Calculated properties

Calculations on MnCo3 (P4/mmm) (-1% biaxial strain in the (001) plane) with r²SCAN+rVV10 yield a total magnetic moment per atom of 2.22 μ_B/atom. In the lab, unstrained Co0.75Mn0.25 (alloy, Fm-3m) shows a saturation moment per atom of 0.5 μB (magnetisation).

Calculations on orthorhombic Cl2Fe (No. 34) with optB88-vdW yield a total magnetic moment per atom of 0.00 μ_B/atom. Experiment gives Cl2Fe (R-3m) a saturation moment per atom of 1.467 μB (single crystal, in a saturating field, 4.2 K, saturation magnetisation above the metamagnetic transition).

With SCAN, we obtain for tetragonal HfO6RuSr2 (No. 87) a total magnetic moment per atom of 0.00 μ_B/atom.

With PBE+U, we obtain for cubic CrNa3O3 (No. 198) a total magnetic moment per atom of 0.43 μ_B/atom.

Calculations on alpha-MnAs (P63/mmc) with GGA-PBE yield a total magnetic moment per atom of 1.45 μ_B/atom. Measurements on it find a saturation moment per atom of 1.7 μB (hexagonal NiAs-type, single crystal, 0 K, magnetization).

With DFT-LDA, we obtain for NiPS3 (C2/m) (+3% uniaxial strain along [100]) (remark: not the ground state) a total magnetic moment per atom of 0.00 μ_B/atom.

Calculations on WC-type CV (+2% (0001) biaxial strain, out-of-plane dimension fixed) with GGA-PBE yield a total magnetic moment per atom of 0.32 μ_B/atom.

With MS2, we obtain for LuFe6Ge3Si3 (P-6m2) (+2.4% uniaxial strain along [0001]) a total magnetic moment per atom of 0.65 μ_B/atom.